Computed values

Within vdW-DF, the (010) face of ordered W₀.₅Mo₀.₅ in Cmmm, #65 (film 8.9 angstroms in thickness) is found to have an electron work function of 4.4 eV.
A (111)-oriented film of Ca-Cd compound CaCd₃ (slab thickness of about 13 Å) was studied in r2SCAN+D4, where its electron work function equals 3.4 eV.
The (110) surface of IrCuAl2 in Cmme (10.8 Å film) was studied in rev-vdW-DF2, where its electron work function equals 5.0 eV.
A (010) film of TiRe (about 9 Å thick ({110} on the underlying cubic axes)) was studied in GGA-PBE, where its electron work function equals 4.8 eV.
Within LDA, a 2D sheet of graphite (C) in P6₃/mmc, #194 (thickness of 3 layers) is found to have an electron work function of 4.5 eV. In the lab, C (graphene monolayer, P63/mmc) shows a work function of 4.4 eV (monolayer, UPS).
The (010) face of nickel phosphide (NiP) in Pbca, #61 (film 3.4 angstroms in thickness) was studied in GGA-PBEsol, where its electron work function equals 5.2 eV.
A 2D sheet of vanadium sulfide (VS₂) in P-3m1, #164 (thickness of 2 layers) was studied in LDA, where its electron work function equals 5.8 eV.
The (11-20) face of delta-WN (film 4.3 angstroms in thickness) was studied in GGA-PBEsol, where its electron work function equals 4.5 eV. Experimentally, WN (phase not stated) has a work function of 5 eV (capacitor top electrode material).
Within GGA-PBE, the (110) surface of CeS in Fm-3m (4.0 Å film) is found to have an electron work function of 2.6 eV. Experiment gives CeS (phase not stated) a work function of 3.66 eV (1500 K, thermionic emission).
Within GGA-PBE, a (100) film of LaNi2Si2 (about 8 Å thick (on the ordered crystal's own axes), with Ca for the outermost La) is found to have an electron work function of 3.8 eV.
Within revPBE, the (010) face of ordered TiSi₀.₅Ge₀.₅ in P-6m2, #187 (film 3.5 angstroms in thickness) is found to have an electron work function of 4.3 eV.
Within GGA-PBE, the (001) face of cobalt chromium silicide (CoCrSi₂) in P2₁, #4 (film 4.6 angstroms in thickness) is found to have an electron work function of 4.0 eV.
Within GGA-PBEsol, the (001) face of Pb in Fm-3m, #225 (film 7.4 angstroms in thickness) is found to have an electron work function of 3.8 eV. When Pb (Fm-3m) is measured, the work function is 4 eV (value at 0 K).
The (100) face of O2 Te1 Y2 in I4/mmm, #139 (film 5.8 angstroms in thickness) was studied in GGA-PBEsol, where its electron work function equals 3.4 eV.
Within GGA-PBE, a (100)-oriented film of palladium platinum sulfide (PdPtS₂) (~9 Å thick ({101} of the parent tetragonal lattice), outermost S replaced by Te) is found to have an electron work function of 4.8 eV.
The (010) face of Mn-Fe compound MnFe₃ in C2/m, #12 (film 6.0 angstroms in thickness) was studied in LDA (remark: doubtful), where its electron work function equals 4.7 eV.
Within GGA-PBE, the (001) face of Fe1 S2 Se2 Ti2 in C2/m, #12 (film 5.2 angstroms in thickness) (remark: doubtful) is found to have an electron work function of 5.0 eV.
The (001) face of B20 RuGe in P2₁3, #198 (film 12.2 angstroms in thickness) was studied in LDA, where its electron work function equals 4.9 eV.
The (100) face of ordered Ta₀.₅Nb₀.₅P in Imm2, #44 (film 5.0 angstroms in thickness) was studied in GGA-PBEsol, where its electron work function equals 4.4 eV.
The (100) face of Co-Cu compound CoCu in C2/m, #12 (film 4.0 angstroms in thickness) was studied in GGA-PBEsol, where its electron work function equals 4.9 eV.
A 2D sheet of niobium molybdenum sulfide (NbMoS₄) in Cm, #8 (thickness of 2 layers) was studied in PBE+D3(BJ), where its electron work function equals 6.0 eV.
A (11-20)-oriented film of calcium nitride (Ca₂N) (approximately 9 Å thick, with Ba on the outermost Ca sites) was studied in GGA-PBE, where its electron work function equals 2.0 eV.
The (001) surface of RhO2 in P42/mnm (7.7 Å film) was studied in GGA-PBEsol, where its electron work function equals 5.4 eV.
Within GGA-PBE, the (010) surface of FeNiGe2 in Pmn21 (5.5 Å film) (remark: doubtful) is found to have an electron work function of 4.8 eV.
Within GGA-PBE, the (001) face of titanium selenide (TiSe) in Pnma, #62 (film 9.4 angstroms in thickness) is found to have an electron work function of 3.9 eV.
The (001) face of hafnium tantalum silicide (HfTa₂Si₆) in C222, #21 (film 19.9 angstroms in thickness) was studied in GGA-PBEsol, where its electron work function equals 4.3 eV.
Within GGA-PBEsol, the (010) surface of NbW in Cmme (4.6 Å film) is found to have an electron work function of 4.6 eV.
Within GGA-PBE, the (010) face of ordered CaSn₀.₅Ge₀.₅ in Amm2, #38 (film 4.7 angstroms in thickness) is found to have an electron work function of 2.9 eV.
Within LDA, the (110) face of ordered Hf₀.₅Ti₀.₅Si in Pmc2₁, #26 (film 9.0 angstroms in thickness) is found to have an electron work function of 3.6 eV.
The (100) face of beta-Sn (film 14.6 angstroms in thickness) was studied in optB86b-vdW, where its electron work function equals 4.3 eV. Measurements on it find a work function of 4.4 eV ((100) face).
Within PW91, the (110) face of bcc In (film 15.7 angstroms in thickness) is found to have an electron work function of 4.0 eV. Experiment gives In (tetragonal, In type, I4/mmm) a work function of 4.08 eV.
The (10-10) face of C1 Hf1 N2 Ti2 in P-3m1, #164 (film 8.0 angstroms in thickness) was studied in LDA, where its electron work function equals 4.2 eV.